Computed values

PBE predicts that NaLi7O4 [No. 166] has a density of 1.438 g/cm³, a mean distance to the nearest neighbour of 1.840 Å, a lattice constant a of 5.962 Å, a lattice constant c of 15.25 Å and a mean distance from the Na site to its 2 nearest neighbours of 2.161 Å.
r2SCAN predicts that NbZr2Ta5Si4 [No. 35] has a density of 10.67 g/cm³, a mean distance to the nearest neighbour of 2.635 Å, a lattice constant a of 5.123 Å, a lattice constant b of 8.935 Å, a lattice constant c of 8.790 Å and a mean distance from the Nb site to its 15 nearest neighbours of 3.062 Å.
PBEsol gives Sr2ZrSnO6 [P4mm] a density of 5.797 g/cm³, a mean distance to the nearest neighbour of 2.203 Å, a lattice constant a of 4.111 Å, a lattice constant c of 8.155 Å and a mean distance from the Sn site to its 6 nearest neighbours of 2.043 Å.
PBE gives AgIn4 [No. 139] a density of 7.526 g/cm³, a mean distance to the nearest neighbour of 3.174 Å, a lattice constant a of 3.386 Å, a lattice constant c of 21.83 Å and a mean distance from the Ag site to its 8 nearest neighbours of 3.038 Å.
PBE predicts that Mn2Sb [P-62m] has a density of 7.870 g/cm³, a mean distance to the nearest neighbour of 2.607 Å, a lattice constant a of 6.914 Å, a lattice constant c of 3.542 Å and a mean distance from the Sb site to its 9 nearest neighbours of 2.671 Å. Experiment gives Mn2Sb (P4/nmm) a density of 7 g/cm³.
LDA predicts that CeZnSbO [No. 129] has a density of 7.470 g/cm³, a mean distance to the nearest neighbour of 2.507 Å, a lattice constant a of 4.061 Å, a lattice constant c of 9.254 Å and a mean distance from the Ce site to its 4 nearest neighbours of 2.332 Å. When CeZnSbO (P4/nmm) is measured, a = 4.198, c = 9.474 Å (powder, 293 K, X-ray diffraction).
PBEsol gives InPN2 [No. 156] a density of 5.030 g/cm³, a mean distance to the nearest neighbour of 1.802 Å, a lattice constant a of 2.969 Å, a lattice constant c of 7.516 Å and a mean distance from the P site to its first shell of neighbours of 1.544 Å.
LDA predicts that Mn4N [P-43m] has a density of 7.861 g/cm³, a mean distance to the nearest neighbour of 1.773 Å, a lattice constant a of 3.669 Å and a mean distance from the Mn site to its first shell of neighbours of 1.773 Å. Measurements on Mn4N (Pm-3m) find a density of 6.789 g/cm³ (X-ray density).
PBE gives SnHfGe2 [No. 160] a density of 6.226 g/cm³, a mean distance to the nearest neighbour of 2.670 Å, a lattice constant a of 4.346 Å, a lattice constant c of 21.64 Å and a mean distance from the Hf site to its 4 nearest neighbours of 2.661 Å.
PBE gives zinc metavanadate [No. 12] a density of 3.594 g/cm³, a mean distance to the nearest neighbour of 1.748 Å, a lattice constant a of 9.908 Å, a lattice constant b of 3.562 Å, a lattice constant c of 6.976 Å and a β of the conventional cell of 98.81 °. Experiment gives ZnV2O6 (C2) a density of 4350 kg/m³, or 4.35 g/cm³.
PBE predicts that Ga3Al2P2Sb3 [No. 160] has a density of 4.398 g/cm³, a mean distance to the nearest neighbour of 2.516 Å, a lattice constant a of 4.190 Å, a lattice constant c of 51.43 Å and a mean distance from the P site to its 4 nearest neighbours of 2.482 Å.
PBEsol predicts that CaHg5 [No. 191] has a density of 11.40 g/cm³, a mean distance to the nearest neighbour of 3.037 Å, a lattice constant a of 5.768 Å, a lattice constant c of 5.273 Å and a mean distance from the Hg site to its first shell of neighbours of 3.040 Å.